DFT results

| formula | space group | system | experiment | method | remark | result |
|---|---|---|---|---|---|---|
| GaAgY3 | No. 63 | - | - | r²SCAN | - | Vzz at the Ag nucleus -1.95 ×10²¹ V/m²; EFG asymmetry parameter η at the Ag site 0.33; Vzz at the Ga nucleus -0.30 ×10²¹ V/m²; EFG asymmetry parameter η at the Ga site 0.38; Ga quadrupolar coupling constant CQ (absolute value) 1.26 MHz; highest Ga NQR frequency 0.645 MHz |
| HgPbLi2F8 | No. 12 | - | - | r²SCAN | - | EFG asymmetry parameter η at the Li site 0.36 |
| HoAlO3 | Pnma | - | - | r²SCAN | - | polaronic electron mass 3.8 m_0 |
| ferroelectric orthorhombic hafnium(IV) oxide | - | substitutional tungsten impurity at the hafnium site | - | r2SCAN with HSE06 band edges | further charges may be stable | (0/-) CTL below the CBM 1.27 eV |
| Pb4AuK3 | No. 59 | recoil-free γ-ray resonance absorption by gold-197 | - | r²SCAN | - | quadrupolar splitting for Au -4.07 mm/s; Vzz at the Au nucleus -38.2 ×10²¹ V/m²; EFG asymmetry parameter η at the Au site 0.16 |
| BaSi6N8 | Imm2 | - | - | r²SCAN | - | polaronic electron mass 2.1 m_0 |
| C6H6Cl2FeN2S2 | No. 15 | - | - | r2SCAN+rVV10 | - | mean-field transition temperature TMF 35 K; TCW -48 K; bandwidth of the spin-wave dispersion 3.8 meV; maximum spin-wave velocity 1.9 km/s |
| TaP2O8 | No. 62 | - | - | r2SCAN shifted to the HSE06 gap | - | 589 nm absorption coefficient due to k-conserving transitions 5.3 per μm |
| AgP2O6 | No. 63 | at T = 300 K | - | r²SCAN | - | phonon frequency below which 50% of the heat is carried for a grain size of 100 nm 116 cm⁻¹; phonon frequency below which 90% of the heat is carried for a grain size of 100 nm 419 cm⁻¹ |
| dititanium trioxide (Ti2O3) | No. 15 | - | Ti2O3 (R-3c): formation enthalpy -3.153 eV/atom (298 K, Kubaschewski thermochemical tables) | r2SCAN+U | - | ΔEf -3.15 eV atom⁻¹ |
| BiSr4AsO | No. 107 | - | - | HSE06+SOC | - | intrinsic Seebeck coefficient at 600 K -95 μV/K; intrinsic Seebeck coefficient at 900 K -94 μV/K |
| orthorhombic BIBO | - | valence-band holes | - | r2SCAN+SOC | - | thermopower at 900 K for a doping level of 1e+18 cm⁻³ 819 μV/K; thermopower at 900 K for a doping level of 1e+19 cm⁻³ 621 μV/K; thermopower at 900 K for a doping level of 1e+20 cm⁻³ 422 μV/K; thermopower at 900 K for a doping level of 1e+21 cm⁻³ 225 μV/K |